Simulation summary

When Li₂HfO₃ in Immm, orthorhombic is calculated with r2SCAN, the volume is 9.8 Å³ per atom.
When CaY₂SnO₆ in P1, triclinic is calculated with PBE, the volume is 14.6 Å³ per atom.
When Ba₃ThZr₂O₉ in P321, trigonal is calculated with r2SCAN, the volume is 16.1 Å³ per atom.
We ran r2SCAN on alpha-quartz-type BPO₄ and found that its volume is 9.6 Å³ per atom. Experiment gives BPO4 (P3121) a volume of 9.48 Å³/atom (diffraction).
We ran HSEsol on LuAgMg₃S₅ in Cm, monoclinic and found that its volume is 18.5 Å³ per atom.
When CuBe₂AlSe₄ in I4̄, tetragonal is calculated with HSE06, the volume is 19.3 Å³ per atom.
We ran r2SCAN+D4 on Li₄BiSe₂I₃ in P3̄m1, trigonal and found that its volume is 26.4 Å³ per atom.
We ran r2SCAN+U on Al₂VO₄ in Imma, orthorhombic and found that its volume is 9.6 Å³ per atom.
We ran r2SCAN+rVV10 on Hf₃Se₂S₄ in P3m1, trigonal and found that its volume is 23.3 Å³ per atom.
When BeVN₂ in P6₃mc, hexagonal is calculated with r2SCAN, the volume is 8.1 Å³ per atom.
We ran r2SCAN on Y4AsP3 in C2/m and found that its volume is 23.4 Å³ per atom.
When Mn₃CoSb₂ in R3m, rhombohedral is calculated with r2SCAN, the volume is 17.9 Å³ per atom.
We ran r2SCAN on NbCuGa in Amm2 and found that its volume is 14.4 Å³ per atom.
We ran r2SCAN+rVV10 on GdFe(NH₂)₆ in R3̄, rhombohedral and found that its volume is 8.0 Å³ per atom.
When BiI₃ in R3̄, rhombohedral is calculated with PBE, the volume is 51.9 Å³ per atom. As measured, BiI3 (P-3) has a volume of 41.94 Å³/atom (diffraction).
When ScTaAlC in P6₃mc, hexagonal is calculated with PBE, the volume is 15.7 Å³ per atom.
When PbF3 in R-3 is calculated with r2SCAN+rVV10, the volume is 16.9 Å³ per atom.
When CuNiF₆ in P1̄, triclinic is calculated with r2SCAN+U, the volume is 10.8 Å³ per atom.
We ran r2SCAN on Lu₂CuPS₂ in C2, monoclinic and found that its volume is 20.3 Å³ per atom.
We ran r2SCAN+rVV10 on (NH₄)₂TcCl₆ in Fm3̄m, cubic and found that its volume is 13.7 Å³ per atom.
We ran r2SCAN on UTa₄N₄ in I4/m, tetragonal and found that its volume is 12.6 Å³ per atom.
When Y₂Mg₂Ru in I4/mmm, tetragonal is calculated with r2SCAN, the volume is 23.9 Å³ per atom.
We ran r2SCAN on Ag₃Sb in P4/nmm, tetragonal and found that its volume is 20.1 Å³ per atom. When Ag3Sb (Pmm2) is measured, the volume is 18.69 Å³/atom (diffraction).
When VCo2B4 in P42/mmc is calculated with r2SCAN, the volume is 7.7 Å³ per atom.